Calculated properties

Compound & Space group & Method & Result & lab value \\
\hline
CsK2InCl6 & R3 & HSE06 & theoretical least direct gap 5.44 eV; theoretical band gap with spin-orbit coupling 5.26 eV & - \\
Zn4MnS5 & Cm & HSE06 & theoretical least direct gap 3.36 eV & - \\
monoclinic La$_2$O$_2$(SO$_4$) & No. 15 & HSE06 & theoretical least direct gap 6.97 eV; theoretical band gap with spin-orbit coupling 6.81 eV & band gap 5.3 eV (monoclinic) \\
monoclinic Al(SeH)Se & No. 6 & HSE06 & theoretical least direct gap 3.97 eV; theoretical band gap with spin-orbit coupling 3.75 eV & - \\
C12H13N3O4 & Cc & HSE06 & theoretical least direct gap 4.03 eV; theoretical band gap with spin-orbit coupling 4.00 eV & - \\
tetragonal Sr$_3$Ge$_2$O$_7$ & No. 139 & GW (G₀W₀@r²SCAN) & theoretical least direct gap 4.58 eV; quasiparticle weight at valence top 0.78; quasiparticle weight at conduction bottom 0.83; theoretical band gap with spin-orbit coupling 4.01 eV; theoretical least direct gap with spin-orbit coupling 4.55 eV & - \\
tetragonal K$_2$CrH$_5$ & No. 123 & HSE06 & theoretical least direct gap 4.15 eV & - \\
struvite-type TlMgAsO$_4$·6H$_2$O & - & HSE06 & theoretical least direct gap 6.06 eV; theoretical band gap with spin-orbit coupling 5.71 eV; theoretical least direct gap with spin-orbit coupling 5.79 eV & - \\
rhombohedral Ag$_3$CuS$_2$ & No. 166 & HSE06 & theoretical least direct gap 2.52 eV; theoretical band gap with spin-orbit coupling 2.47 eV & Ag3CuS2 (I41/amd): optical gap 1.05 eV (at room temperature, by diffuse reflectance, on a powder); Ag3CuS2 (jalpaite, I41/amd): band gap 1.05 eV (298 K, direct) \\
monoclinic Li$_3$(NH)(NH$_2$) & No. 6 & HSE06 & theoretical least direct gap 3.46 eV; theoretical band gap with spin-orbit coupling 3.31 eV & - \\
Mg2TeSe & Cm & HSE06 & theoretical least direct gap 3.06 eV; theoretical band gap with spin-orbit coupling 2.89 eV; theoretical least direct gap with spin-orbit coupling 2.89 eV & - \\
orthorhombic Rb$_2$KCo$_2$F$_7$ & No. 44 & HSE06 & theoretical least direct gap 5.11 eV & - \\